Relaxed structures from a DFT study of K on Mo's site in MoSe2 (P63/mmc)

They can include metastable forms and reference structures, such as a clean host or a free molecule. Learned potentials proposed many of the starting structures, and made any amorphous part.

A periodic cell (KMo37Se76, charge -1, atomic moments summing to 1.8 μB), relaxed in r2SCAN+rVV10:
114
Lattice="-11.5687 -8.5875 0 -13.2214 5.725 0 -6.6107 0 -13.0926" pbc="T T T"
Se -18.178 -4.437 -11.554
Se -29.458 -2.065 -11.555
Se -8.549 0.786 -11.552
Se -24.715 -4.787 -11.493
Se -26.315 -1.957 -11.497
Se -13.271 -1.957 -11.491
Se -10.019 -1.988 -11.496
Se -23.081 -1.918 -11.488
Se -19.847 -1.77 -11.498
Se -16.517 -1.783 -11.497
Se -24.824 0.917 -11.487
Se -11.677 0.902 -11.497
Se -21.496 1.008 -11.489
Se -18.195 1.029 -11.493
Se -14.87 0.959 -11.502
Se -16.422 3.754 -11.497
Se -21.403 -4.808 -11.439
Se -14.944 -4.814 -11.44
Se -19.833 3.906 -11.44
Mo -14.727 -6.785 -9.821
K -18.179 -6.68 -9.791
Mo -26.351 -3.858 -9.823
Mo -13.259 -3.857 -9.823
Mo -23.078 -3.827 -9.822
Mo -19.804 -3.631 -9.821
Mo -16.546 -3.639 -9.82
Mo -24.728 -0.983 -9.824
Mo -11.649 -1.007 -9.823
Mo -8.427 -1.025 -9.82
Mo -21.485 -0.884 -9.824
Mo -18.184 -0.852 -9.824
Mo -14.868 -0.917 -9.825
Mo -10.054 1.803 -9.82
Mo -23.192 1.873 -9.824
Mo -16.499 1.892 -9.825
Mo -13.249 1.9 -9.824
Mo -19.844 1.966 -9.823
Mo -18.015 4.709 -9.82
Se -21.404 -4.806 -8.203
Se -14.942 -4.814 -8.203
Se -11.602 -4.809 -8.159
Se -13.271 -1.956 -8.156
Se -23.081 -1.917 -8.158
Se -6.611 -1.821 -8.202
Se -21.497 1.008 -8.158
Se -18.194 1.029 -8.154
Se -13.147 3.8 -8.154
Se -16.217 -7.801 -8.072
Se -18.178 -4.415 -8.075
Se -26.311 -1.958 -8.149
Se -10.022 -1.991 -8.15
Se -19.848 -1.765 -8.148
Se -16.516 -1.778 -8.149
Se -8.567 0.777 -8.074
Se -11.682 0.901 -8.149
Se -14.871 0.959 -8.147
Se -16.418 3.75 -8.149
Se -18.178 -6.678 -4.953
Se -14.865 -6.678 -4.935
Se -11.567 -6.679 -4.921
Se -23.136 -3.812 -4.932
Se -19.837 -3.812 -4.939
Se -16.519 -3.814 -4.939
Se -13.218 -3.819 -4.931
Se -9.919 -3.819 -4.929
Se -21.488 -0.954 -4.93
Se -18.179 -0.954 -4.936
Se -14.871 -0.954 -4.933
Se -11.569 -0.954 -4.935
Se -8.263 -0.96 -4.94
Se -4.958 -0.96 -4.939
Se -19.833 1.909 -4.936
Se -16.526 1.908 -4.934
Se -13.222 1.911 -4.933
Se -9.921 1.913 -4.94
Se -14.874 4.775 -4.931
Mo -13.221 -7.633 -3.264
Mo -21.485 -4.769 -3.275
Mo -18.177 -4.769 -3.287
Mo -14.872 -4.77 -3.274
Mo -11.568 -4.77 -3.262
Mo -8.262 -4.769 -3.274
Mo -23.135 -1.908 -3.263
Mo -19.831 -1.907 -3.275
Mo -16.524 -1.908 -3.276
Mo -13.22 -1.909 -3.273
Mo -9.915 -1.907 -3.275
Mo -6.61 -1.909 -3.275
Mo -18.179 0.955 -3.276
Mo -14.873 0.956 -3.274
Mo -11.569 0.956 -3.276
Mo -8.263 0.955 -3.289
Mo -4.956 0.954 -3.286
Mo -16.526 3.817 -3.275
Mo -13.22 3.818 -3.275
Se -14.881 -6.678 -1.614
Se -11.568 -6.679 -1.597
Se -23.136 -3.821 -1.61
Se -19.828 -3.817 -1.62
Se -16.527 -3.818 -1.618
Se -13.225 -3.814 -1.609
Se -9.911 -3.813 -1.61
Se -6.61 -3.817 -1.614
Se -21.478 -0.951 -1.61
Se -18.177 -0.954 -1.617
Se -14.874 -0.953 -1.616
Se -11.568 -0.953 -1.615
Se -4.958 -0.951 -1.619
Se -8.262 -0.95 -1.621
Se -16.527 1.908 -1.616
Se -13.221 1.911 -1.614
Se -9.912 1.907 -1.622
Se -6.611 1.909 -1.63
Se -14.874 4.766 -1.611

A periodic cell (KMo37Se76, charge +1), relaxed in r2SCAN+rVV10:
114
Lattice="-11.5687 -8.5875 0 -13.2214 5.725 0 -6.6107 0 -13.0926" pbc="T T T"
Se -18.19 -4.172 -11.681
Se -29.266 -2.175 -11.682
Se -8.761 0.674 -11.684
Se -26.282 -1.959 -11.465
Se -10.065 -2.015 -11.459
Se -19.87 -1.711 -11.466
Se -11.726 0.904 -11.461
Se -16.392 3.729 -11.467
Se -19.839 3.912 -11.451
Se -24.72 -4.781 -11.438
Se -21.408 -4.797 -11.437
Se -14.952 -4.799 -11.445
Se -23.094 -1.9 -11.432
Se -13.289 -1.941 -11.438
Se -16.514 -1.718 -11.449
Se -24.828 0.924 -11.435
Se -21.511 1.012 -11.434
Se -18.199 1.045 -11.44
Se -14.878 0.973 -11.419
K -18.193 -6.653 -10.438
Mo -14.729 -6.776 -9.83
Mo -26.364 -3.846 -9.772
Mo -23.088 -3.815 -9.778
Mo -13.272 -3.847 -9.782
Mo -19.82 -3.605 -9.819
Mo -16.556 -3.623 -9.828
Mo -24.746 -0.966 -9.761
Mo -11.656 -0.991 -9.773
Mo -8.44 -1.016 -9.839
Mo -21.497 -0.88 -9.758
Mo -18.2 -0.837 -9.769
Mo -10.072 1.815 -9.819
Mo -23.194 1.882 -9.759
Mo -16.52 1.917 -9.751
Mo -19.854 1.977 -9.785
Mo -18.016 4.715 -9.835
Mo -14.872 -0.913 -9.747
Mo -13.241 1.919 -9.749
Se -16.404 -7.69 -8.226
Se -21.397 -4.806 -8.187
Se -14.972 -4.817 -8.194
Se -18.194 -4.607 -8.224
Se -6.618 -1.781 -8.202
Se -8.391 0.894 -8.231
Se -11.621 -4.787 -8.099
Se -13.27 -1.958 -8.094
Se -26.369 -1.937 -8.102
Se -23.1 -1.915 -8.097
Se -9.994 -1.943 -8.108
Se -19.846 -1.794 -8.095
Se -16.545 -1.813 -8.099
Se -11.64 0.918 -8.092
Se -21.493 1.024 -8.096
Se -18.221 1.048 -8.092
Se -14.879 0.976 -8.075
Se -16.46 3.808 -8.092
Se -13.149 3.827 -8.093
Se -18.176 -6.678 -4.941
Se -14.867 -6.682 -4.926
Se -11.566 -6.677 -4.902
Se -23.132 -3.809 -4.919
Se -19.829 -3.812 -4.934
Se -16.525 -3.813 -4.936
Se -13.216 -3.82 -4.919
Se -9.921 -3.817 -4.919
Se -21.488 -0.953 -4.919
Se -14.871 -0.952 -4.925
Se -11.568 -0.953 -4.924
Se -8.263 -0.952 -4.934
Se -4.953 -0.952 -4.932
Se -18.176 -0.95 -4.926
Se -19.83 1.916 -4.929
Se -16.524 1.912 -4.924
Se -13.22 1.911 -4.925
Se -9.915 1.909 -4.934
Se -14.871 4.778 -4.917
Mo -13.221 -7.631 -3.25
Mo -21.478 -4.771 -3.272
Mo -18.175 -4.769 -3.277
Mo -14.877 -4.768 -3.274
Mo -8.257 -4.764 -3.27
Mo -19.826 -1.906 -3.27
Mo -16.524 -1.907 -3.271
Mo -13.22 -1.905 -3.266
Mo -9.911 -1.902 -3.269
Mo -6.608 -1.903 -3.272
Mo -18.178 0.959 -3.268
Mo -14.872 0.957 -3.267
Mo -11.565 0.957 -3.269
Mo -8.26 0.957 -3.278
Mo -4.958 0.956 -3.275
Mo -16.526 3.819 -3.266
Mo -13.216 3.816 -3.269
Mo -11.567 -4.767 -3.249
Mo -23.132 -1.906 -3.249
Se -14.887 -6.669 -1.612
Se -11.567 -6.677 -1.581
Se -23.13 -3.83 -1.608
Se -19.825 -3.817 -1.614
Se -16.529 -3.815 -1.612
Se -13.236 -3.81 -1.609
Se -9.901 -3.806 -1.608
Se -6.608 -3.81 -1.608
Se -18.175 -0.952 -1.611
Se -14.875 -0.951 -1.609
Se -11.565 -0.95 -1.608
Se -21.467 -0.943 -1.609
Se -8.258 -0.946 -1.614
Se -4.959 -0.95 -1.611
Se -16.527 1.908 -1.609
Se -13.218 1.909 -1.607
Se -9.909 1.908 -1.614
Se -6.612 1.912 -1.619
Se -14.871 4.76 -1.607

A periodic cell (KMo37Se76, charge -2, atomic moments summing to 0.9 μB), relaxed in r2SCAN+rVV10:
114
Lattice="-11.5687 -8.5875 0 -13.2214 5.725 0 -6.6107 0 -13.0926" pbc="T T T"
Se -18.205 -4.432 -11.56
Se -29.456 -2.079 -11.574
Se -24.736 -4.791 -11.489
Se -26.329 -1.963 -11.499
Se -13.292 -1.959 -11.486
Se -10.036 -1.98 -11.493
Se -23.101 -1.912 -11.481
Se -19.866 -1.775 -11.488
Se -16.54 -1.775 -11.501
Se -8.533 0.8 -11.545
Se -24.851 0.92 -11.483
Se -11.679 0.903 -11.489
Se -21.52 1.014 -11.483
Se -18.214 1.029 -11.487
Se -14.884 0.957 -11.496
Se -16.44 3.754 -11.493
Se -21.438 -4.796 -11.445
Se -14.984 -4.825 -11.427
Se -19.852 3.903 -11.439
Mo -14.74 -6.803 -9.819
K -18.148 -6.666 -9.822
Mo -26.365 -3.857 -9.819
Mo -13.285 -3.858 -9.819
Mo -23.105 -3.827 -9.819
Mo -19.845 -3.651 -9.82
Mo -16.581 -3.623 -9.819
Mo -24.751 -0.982 -9.819
Mo -11.665 -1.008 -9.819
Mo -8.437 -1.015 -9.82
Mo -21.504 -0.877 -9.819
Mo -18.201 -0.851 -9.819
Mo -14.89 -0.918 -9.819
Mo -10.051 1.828 -9.819
Mo -23.217 1.878 -9.819
Mo -16.514 1.892 -9.819
Mo -13.264 1.897 -9.819
Mo -19.863 1.967 -9.819
Mo -18.041 4.698 -9.82
Se -21.437 -4.795 -8.194
Se -14.983 -4.825 -8.21
Se -11.629 -4.806 -8.155
Se -13.291 -1.959 -8.152
Se -23.101 -1.912 -8.157
Se -19.866 -1.777 -8.152
Se -6.63 -1.822 -8.201
Se -21.519 1.013 -8.154
Se -18.214 1.029 -8.152
Se -16.236 -7.804 -8.066
Se -18.204 -4.435 -8.08
Se -26.329 -1.962 -8.14
Se -10.035 -1.98 -8.146
Se -16.54 -1.775 -8.137
Se -8.53 0.802 -8.096
Se -11.678 0.903 -8.149
Se -14.884 0.957 -8.142
Se -16.44 3.755 -8.145
Se -13.167 3.797 -8.149
Se -18.177 -6.678 -4.953
Se -14.864 -6.679 -4.934
Se -11.566 -6.678 -4.916
Se -23.137 -3.811 -4.929
Se -19.838 -3.812 -4.938
Se -16.52 -3.814 -4.94
Se -13.218 -3.821 -4.929
Se -9.921 -3.82 -4.926
Se -21.489 -0.954 -4.927
Se -18.18 -0.954 -4.934
Se -14.871 -0.953 -4.932
Se -11.57 -0.955 -4.933
Se -8.264 -0.96 -4.94
Se -4.957 -0.96 -4.937
Se -19.834 1.909 -4.934
Se -16.527 1.908 -4.931
Se -13.223 1.911 -4.932
Se -9.921 1.911 -4.941
Se -14.873 4.775 -4.928
Mo -13.221 -7.633 -3.261
Mo -21.485 -4.77 -3.274
Mo -18.177 -4.768 -3.287
Mo -14.873 -4.77 -3.273
Mo -11.568 -4.769 -3.258
Mo -8.262 -4.769 -3.271
Mo -23.134 -1.908 -3.258
Mo -19.831 -1.907 -3.273
Mo -16.525 -1.908 -3.275
Mo -13.22 -1.909 -3.271
Mo -9.915 -1.907 -3.273
Mo -6.61 -1.909 -3.274
Mo -18.18 0.955 -3.274
Mo -14.873 0.956 -3.272
Mo -11.569 0.956 -3.275
Mo -8.262 0.955 -3.288
Mo -4.955 0.954 -3.284
Mo -16.526 3.817 -3.272
Mo -13.22 3.818 -3.272
Se -14.882 -6.679 -1.611
Se -11.568 -6.679 -1.592
Se -23.135 -3.823 -1.606
Se -19.828 -3.819 -1.618
Se -16.529 -3.818 -1.617
Se -13.228 -3.814 -1.606
Se -9.911 -3.811 -1.606
Se -6.611 -3.816 -1.611
Se -21.477 -0.951 -1.605
Se -18.177 -0.955 -1.615
Se -14.875 -0.953 -1.613
Se -11.568 -0.952 -1.613
Se -4.959 -0.95 -1.616
Se -8.261 -0.948 -1.62
Se -16.528 1.908 -1.613
Se -13.22 1.91 -1.611
Se -9.911 1.906 -1.621
Se -6.611 1.91 -1.629
Se -14.875 4.767 -1.606

A periodic cell (KMo37Se76, atomic moments summing to 0.9 μB), relaxed in r2SCAN+rVV10 with forces of up to 0.12 eV/Å left:
114
Lattice="-11.5687 -8.5875 0 -13.2214 5.725 0 -6.6107 0 -13.0926" pbc="T T T"
Se -18.19 -4.231 -11.662
Se -29.29 -2.177 -11.663
Se -8.642 0.73 -11.647
Se -24.715 -4.795 -11.459
Se -21.42 -4.784 -11.46
Se -26.279 -1.965 -11.472
Se -13.271 -1.961 -11.452
Se -10.03 -2.003 -11.472
Se -19.86 -1.716 -11.472
Se -16.502 -1.744 -11.462
Se -11.692 0.898 -11.473
Se -21.507 1.007 -11.454
Se -18.185 1.032 -11.453
Se -16.381 3.713 -11.47
Se -19.821 3.879 -11.464
Se -14.976 -4.829 -11.414
Se -23.085 -1.905 -11.446
Se -24.828 0.922 -11.449
Se -14.86 0.956 -11.445
K -18.115 -6.636 -10.268
Mo -19.827 -3.623 -9.85
Mo -18.02 4.687 -9.853
Mo -14.711 -6.815 -9.803
Mo -26.342 -3.856 -9.785
Mo -13.264 -3.859 -9.786
Mo -23.084 -3.829 -9.798
Mo -16.566 -3.615 -9.8
Mo -24.733 -0.972 -9.777
Mo -11.636 -1.002 -9.792
Mo -8.399 -1.011 -9.842
Mo -21.488 -0.875 -9.776
Mo -14.854 -0.923 -9.769
Mo -18.181 -0.846 -9.784
Mo -10.026 1.817 -9.84
Mo -23.188 1.878 -9.78
Mo -16.494 1.894 -9.768
Mo -13.232 1.903 -9.775
Mo -19.85 1.965 -9.799
Se -16.329 -7.732 -8.181
Se -21.391 -4.802 -8.206
Se -14.968 -4.828 -8.189
Se -18.178 -4.546 -8.179
Se -6.598 -1.811 -8.206
Se -8.379 0.883 -8.214
Se -11.607 -4.793 -8.114
Se -26.321 -1.958 -8.103
Se -13.251 -1.963 -8.112
Se -23.084 -1.921 -8.118
Se -9.976 -1.949 -8.128
Se -19.837 -1.802 -8.121
Se -16.521 -1.787 -8.103
Se -11.617 0.913 -8.123
Se -21.492 1.018 -8.113
Se -18.206 1.035 -8.112
Se -14.855 0.961 -8.093
Se -16.444 3.786 -8.116
Se -13.136 3.803 -8.112
Se -18.176 -6.678 -4.948
Se -14.865 -6.683 -4.935
Se -11.565 -6.678 -4.913
Se -23.133 -3.81 -4.929
Se -19.831 -3.813 -4.94
Se -16.525 -3.813 -4.943
Se -13.216 -3.82 -4.928
Se -9.92 -3.817 -4.928
Se -21.488 -0.954 -4.928
Se -18.177 -0.951 -4.933
Se -14.87 -0.953 -4.932
Se -11.567 -0.954 -4.933
Se -8.262 -0.954 -4.941
Se -4.954 -0.955 -4.938
Se -19.83 1.913 -4.936
Se -16.524 1.91 -4.932
Se -13.219 1.909 -4.933
Se -9.915 1.909 -4.941
Se -14.871 4.776 -4.926
Mo -13.22 -7.632 -3.26
Mo -21.48 -4.771 -3.278
Mo -18.176 -4.768 -3.285
Mo -14.876 -4.769 -3.28
Mo -11.566 -4.768 -3.258
Mo -8.257 -4.766 -3.278
Mo -23.132 -1.907 -3.258
Mo -19.827 -1.907 -3.276
Mo -16.523 -1.907 -3.277
Mo -13.219 -1.906 -3.274
Mo -9.911 -1.904 -3.276
Mo -6.607 -1.905 -3.278
Mo -18.178 0.957 -3.275
Mo -14.871 0.956 -3.274
Mo -11.565 0.956 -3.275
Mo -8.259 0.956 -3.285
Mo -4.956 0.955 -3.282
Mo -16.525 3.817 -3.274
Mo -13.217 3.815 -3.276
Se -14.884 -6.673 -1.617
Se -11.566 -6.678 -1.591
Se -23.132 -3.828 -1.614
Se -19.827 -3.817 -1.619
Se -16.527 -3.817 -1.62
Se -13.233 -3.812 -1.614
Se -9.903 -3.809 -1.614
Se -6.609 -3.813 -1.614
Se -18.175 -0.953 -1.617
Se -14.874 -0.953 -1.616
Se -11.566 -0.952 -1.614
Se -4.958 -0.951 -1.617
Se -21.471 -0.945 -1.614
Se -8.258 -0.948 -1.621
Se -16.527 1.908 -1.615
Se -13.218 1.909 -1.614
Se -9.91 1.907 -1.621
Se -6.61 1.911 -1.626
Se -14.871 4.762 -1.613

A periodic cell (KMo17Se36, charge +1), relaxed in HSE06:
54
Lattice="9.916 0 0 4.958 8.5875 0 0 0 13.0926" pbc="T T T"
Se 8.374 6.763 1.405
Se 2.14 0.444 1.482
Se 7.921 0.762 1.458
Se 9.71 4.516 1.491
Se 4.993 0.941 1.652
Se 6.531 3.803 1.703
Se 4.897 6.62 1.702
Se 11.565 6.731 1.655
Se 3.115 3.714 1.76
K 10.077 2.013 2.616
Mo 6.558 1.871 3.311
Mo 4.867 4.72 3.341
Mo 8.081 4.974 3.325
Mo 6.684 7.382 3.319
Mo 9.913 7.642 3.327
Mo 13.161 7.61 3.308
Mo 3.384 1.73 3.368
Mo 11.445 4.942 3.368
Se 8.329 0.996 4.814
Se 1.736 0.798 4.873
Se 3.161 3.743 4.943
Se 9.817 3.987 4.884
Se 4.922 6.663 4.949
Se 5.022 0.927 5.013
Se 6.578 3.8 4.951
Se 11.568 6.76 5.013
Se 8.288 6.705 5.086
Se 3.296 1.898 8.165
Se 6.613 1.899 8.165
Se 9.913 1.904 8.174
Se 4.945 4.759 8.158
Se 8.261 4.76 8.166
Se 11.558 4.763 8.165
Se 6.603 7.634 8.167
Se 9.918 7.633 8.167
Se 13.217 7.636 8.165
Mo 1.651 0.954 9.809
Mo 4.96 0.958 9.799
Mo 8.267 0.955 9.81
Mo 3.302 3.812 9.797
Mo 6.603 3.814 9.793
Mo 9.915 3.815 9.807
Mo 4.955 6.671 9.792
Mo 8.264 6.678 9.794
Mo 11.573 6.677 9.798
Se 3.306 1.905 11.436
Se 6.603 1.91 11.436
Se 4.948 4.761 11.433
Se 8.245 4.766 11.425
Se 11.569 4.768 11.435
Se 6.6 7.615 11.425
Se 9.917 7.63 11.427
Se 13.222 7.62 11.434
Se 9.914 1.906 11.452

A periodic cell (KMo17Se36, net moment 1 μB), relaxed in HSE06:
54
Lattice="9.916 0 0 4.958 8.5875 0 0 0 13.0926" pbc="T T T"
Se 2.097 0.623 1.478
Se 7.959 0.775 1.475
Se 9.847 4.387 1.484
Se 8.346 6.733 1.554
Se 11.574 6.729 1.648
Se 5 0.936 1.651
Se 3.184 3.749 1.748
Se 6.593 3.811 1.696
Se 4.946 6.66 1.701
K 10.035 1.988 2.811
Mo 6.575 1.869 3.312
Mo 4.919 4.739 3.325
Mo 8.198 4.923 3.3
Mo 6.718 7.499 3.297
Mo 9.942 7.646 3.327
Mo 13.17 7.611 3.311
Mo 3.413 1.771 3.36
Mo 11.505 4.936 3.36
Se 1.799 0.833 4.921
Se 8.277 0.956 4.89
Se 3.228 3.775 4.938
Se 6.621 3.816 4.93
Se 9.889 4.015 4.932
Se 4.963 6.684 4.924
Se 5.038 0.935 5.01
Se 8.303 6.701 5.036
Se 11.592 6.755 5.015
Se 3.313 1.91 8.179
Se 6.628 1.912 8.181
Se 9.929 1.916 8.187
Se 4.965 4.774 8.172
Se 8.276 4.775 8.182
Se 11.574 4.777 8.178
Se 6.62 7.644 8.183
Se 9.93 7.642 8.182
Se 13.233 7.646 8.18
Mo 1.668 0.965 9.824
Mo 4.976 0.967 9.815
Mo 8.281 0.966 9.824
Mo 3.32 3.826 9.81
Mo 6.621 3.826 9.811
Mo 9.931 3.828 9.822
Mo 4.971 6.684 9.81
Mo 8.278 6.689 9.814
Mo 11.587 6.69 9.814
Se 8.264 4.778 11.447
Se 11.587 4.78 11.449
Se 6.617 7.63 11.448
Se 9.93 7.64 11.449
Se 3.323 1.919 11.45
Se 6.619 1.92 11.453
Se 9.929 1.917 11.466
Se 4.965 4.774 11.451
Se 13.236 7.633 11.451

A periodic cell (KMo17Se36, charge -1, net moment 2 μB), relaxed in HSE06:
54
Lattice="9.916 0 0 4.958 8.5875 0 0 0 13.0926" pbc="T T T"
Se 1.88 0.817 1.534
Se 8.031 0.82 1.515
Se 9.91 4.087 1.549
Se 4.955 0.937 1.61
Se 8.29 6.698 1.582
Se 11.549 6.691 1.601
Se 3.289 3.81 1.659
Se 6.645 3.802 1.664
Se 4.96 6.719 1.665
Mo 3.367 1.845 3.266
Mo 6.542 1.84 3.267
K 9.902 1.893 3.301
Mo 4.963 4.775 3.267
Mo 8.288 4.892 3.269
Mo 11.545 4.864 3.268
Mo 6.726 7.593 3.267
Mo 9.91 7.628 3.265
Mo 13.121 7.602 3.266
Se 4.956 0.934 4.921
Se 3.289 3.808 4.875
Se 6.643 3.801 4.871
Se 4.96 6.721 4.868
Se 11.548 6.691 4.93
Se 1.902 0.804 5.013
Se 8.008 0.807 5.037
Se 9.911 4.109 5.006
Se 8.292 6.699 4.95
Se 3.308 1.91 8.18
Se 6.61 1.91 8.18
Se 9.918 1.908 8.177
Se 4.959 4.772 8.177
Se 8.261 4.772 8.179
Se 11.572 4.772 8.178
Se 6.61 7.633 8.181
Se 9.917 7.635 8.181
Se 13.222 7.633 8.179
Mo 1.659 0.958 9.817
Mo 4.962 0.96 9.816
Mo 8.266 0.958 9.816
Mo 3.311 3.821 9.816
Mo 6.613 3.821 9.816
Mo 9.921 3.823 9.814
Mo 4.962 6.682 9.817
Mo 8.266 6.683 9.816
Mo 11.575 6.682 9.816
Se 3.307 1.91 11.454
Se 6.611 1.909 11.454
Se 9.917 1.91 11.454
Se 4.959 4.771 11.456
Se 8.263 4.771 11.451
Se 11.57 4.772 11.452
Se 6.611 7.633 11.453
Se 9.918 7.634 11.451
Se 13.222 7.633 11.452

A periodic cell (KMo17Se36, charge -2, net moment 1 μB), relaxed in HSE06:
54
Lattice="9.916 0 0 4.958 8.5875 0 0 0 13.0926" pbc="T T T"
Se 1.89 0.802 1.516
Se 8.05 0.833 1.524
Se 9.906 4.117 1.515
Se 4.964 0.931 1.594
Se 8.295 6.704 1.592
Se 11.553 6.704 1.596
Se 3.261 3.79 1.673
Se 6.639 3.8 1.671
Se 4.958 6.701 1.665
Mo 3.386 1.82 3.271
Mo 6.53 1.839 3.27
K 9.934 1.93 3.266
Mo 4.95 4.763 3.27
Mo 8.273 4.899 3.272
Mo 11.534 4.886 3.271
Mo 6.706 7.579 3.268
Mo 9.918 7.637 3.27
Mo 13.133 7.595 3.27
Se 4.965 0.929 4.947
Se 3.262 3.79 4.867
Se 6.638 3.799 4.869
Se 4.959 6.702 4.875
Se 8.293 6.705 4.948
Se 11.553 6.703 4.945
Se 1.89 0.802 5.019
Se 8.053 0.833 5.013
Se 9.906 4.113 5.027
Se 3.307 1.909 8.177
Se 6.611 1.908 8.177
Se 9.917 1.909 8.176
Se 4.957 4.771 8.174
Se 8.26 4.771 8.177
Se 11.57 4.771 8.175
Se 6.609 7.632 8.178
Se 9.915 7.635 8.179
Se 13.222 7.635 8.175
Mo 1.659 0.957 9.817
Mo 4.962 0.96 9.817
Mo 8.268 0.958 9.816
Mo 3.31 3.82 9.816
Mo 6.612 3.82 9.816
Mo 9.92 3.824 9.815
Mo 4.961 6.681 9.816
Mo 8.264 6.681 9.816
Mo 11.575 6.682 9.815
Se 3.306 1.909 11.457
Se 6.612 1.907 11.457
Se 9.917 1.91 11.456
Se 4.958 4.77 11.458
Se 8.261 4.77 11.453
Se 11.571 4.771 11.455
Se 6.609 7.631 11.455
Se 9.916 7.632 11.453
Se 13.222 7.633 11.455

A periodic cell (KMo17Se36, charge -3, net moment 2 μB), relaxed in HSE06:
54
Lattice="9.916 0 0 4.958 8.5875 0 0 0 13.0926" pbc="T T T"
Se 1.889 0.812 1.505
Se 8.067 0.843 1.537
Se 9.914 4.106 1.506
Se 4.973 0.929 1.582
Se 8.29 6.702 1.601
Se 11.555 6.717 1.585
Se 3.247 3.783 1.69
Se 6.632 3.8 1.671
Se 4.952 6.697 1.668
Mo 3.4 1.793 3.271
Mo 6.527 1.845 3.269
K 9.954 1.934 3.267
Mo 4.948 4.762 3.27
Mo 8.263 4.887 3.271
Mo 11.519 4.916 3.269
Mo 6.696 7.569 3.269
Mo 9.928 7.646 3.27
Mo 13.137 7.585 3.271
Se 3.247 3.784 4.85
Se 6.632 3.8 4.867
Se 4.953 6.696 4.874
Se 8.29 6.702 4.94
Se 1.889 0.814 5.032
Se 8.07 0.841 5.001
Se 4.976 0.928 4.958
Se 9.913 4.103 5.034
Se 11.555 6.713 4.956
Se 3.307 1.909 8.175
Se 6.611 1.908 8.175
Se 9.917 1.91 8.174
Se 4.957 4.771 8.171
Se 8.26 4.77 8.174
Se 11.569 4.771 8.173
Se 6.608 7.633 8.175
Se 9.914 7.635 8.176
Se 13.222 7.636 8.172
Mo 1.659 0.956 9.816
Mo 4.961 0.96 9.818
Mo 8.268 0.958 9.816
Mo 3.31 3.82 9.816
Mo 6.611 3.82 9.816
Mo 9.919 3.824 9.816
Mo 4.96 6.68 9.816
Mo 8.262 6.681 9.816
Mo 11.574 6.682 9.814
Se 3.305 1.908 11.46
Se 6.613 1.907 11.46
Se 9.917 1.91 11.458
Se 4.958 4.769 11.461
Se 8.261 4.77 11.457
Se 11.571 4.772 11.457
Se 6.608 7.632 11.458
Se 9.916 7.631 11.456
Se 13.222 7.634 11.457

A periodic cell (KMo17Se36, charge -4, net moment 1 μB), relaxed in HSE06:
54
Lattice="9.916 0 0 4.958 8.5875 0 0 0 13.0926" pbc="T T T"
Se 1.876 0.822 1.513
Se 8.057 0.836 1.523
Se 9.905 4.054 1.507
Se 4.963 0.933 1.59
Se 8.293 6.678 1.598
Se 11.535 6.687 1.581
Se 3.267 3.8 1.677
Se 6.614 3.811 1.662
Se 4.951 6.735 1.683
Mo 3.394 1.837 3.271
Mo 6.518 1.866 3.266
K 9.926 1.905 3.287
Mo 4.945 4.783 3.269
Mo 8.251 4.863 3.269
Mo 11.532 4.886 3.269
Mo 6.734 7.594 3.271
Mo 9.917 7.623 3.269
Mo 13.084 7.593 3.272
Se 4.968 0.93 4.947
Se 3.267 3.802 4.864
Se 6.616 3.81 4.871
Se 4.952 6.732 4.862
Se 8.294 6.676 4.94
Se 1.89 0.814 5.039
Se 8.048 0.827 5.026
Se 9.904 4.064 5.041
Se 11.533 6.684 4.957
Se 3.308 1.909 8.172
Se 6.611 1.907 8.174
Se 9.919 1.909 8.171
Se 4.959 4.774 8.167
Se 8.261 4.769 8.169
Se 11.57 4.77 8.17
Se 6.609 7.63 8.171
Se 9.916 7.635 8.174
Se 13.222 7.636 8.168
Mo 1.661 0.953 9.815
Mo 4.962 0.961 9.819
Mo 8.269 0.957 9.815
Mo 3.312 3.821 9.816
Mo 6.611 3.82 9.815
Mo 9.919 3.825 9.816
Mo 4.96 6.68 9.816
Mo 8.261 6.678 9.815
Mo 11.576 6.678 9.815
Se 3.305 1.907 11.462
Se 6.615 1.907 11.463
Se 9.919 1.908 11.459
Se 4.961 4.772 11.465
Se 8.26 4.769 11.461
Se 11.57 4.77 11.46
Se 6.61 7.632 11.461
Se 9.917 7.629 11.458
Se 13.221 7.634 11.459

A periodic cell (KMo17Se36, charge -5), relaxed in HSE06:
54
Lattice="9.916 0 0 4.958 8.5875 0 0 0 13.0926" pbc="T T T"
Se 1.874 0.839 1.524
Se 8.061 0.839 1.495
Se 9.928 4.076 1.523
Se 4.977 0.941 1.589
Se 8.294 6.703 1.615
Se 11.57 6.711 1.597
Se 3.286 3.805 1.679
Se 6.642 3.812 1.665
Se 4.971 6.711 1.677
Mo 3.405 1.836 3.273
Mo 6.531 1.863 3.267
K 9.908 1.903 3.274
Mo 4.969 4.775 3.273
Mo 8.284 4.873 3.269
Mo 11.556 4.891 3.271
Mo 6.705 7.596 3.276
Mo 9.935 7.647 3.273
Mo 13.149 7.584 3.279
Se 3.286 3.805 4.865
Se 6.648 3.81 4.867
Se 4.97 6.704 4.882
Se 8.297 6.699 4.93
Se 1.88 0.836 5.027
Se 4.983 0.94 4.953
Se 9.928 4.072 5.019
Se 11.567 6.705 4.951
Se 8.062 0.835 5.051
Se 3.321 1.918 8.175
Se 6.625 1.914 8.173
Se 9.934 1.92 8.175
Se 4.977 4.785 8.16
Se 8.269 4.777 8.171
Se 11.585 4.779 8.176
Se 6.617 7.633 8.17
Se 9.929 7.643 8.174
Se 13.236 7.647 8.166
Mo 1.677 0.953 9.816
Mo 4.974 0.968 9.821
Mo 8.284 0.966 9.818
Mo 3.338 3.836 9.818
Mo 6.618 3.827 9.819
Mo 9.928 3.841 9.821
Mo 4.97 6.684 9.818
Mo 8.268 6.685 9.819
Mo 11.589 6.689 9.816
Se 3.32 1.918 11.464
Se 6.629 1.914 11.471
Se 9.935 1.918 11.462
Se 4.979 4.782 11.477
Se 8.264 4.777 11.465
Se 11.586 4.78 11.46
Se 6.618 7.637 11.468
Se 9.931 7.64 11.463
Se 13.234 7.644 11.464
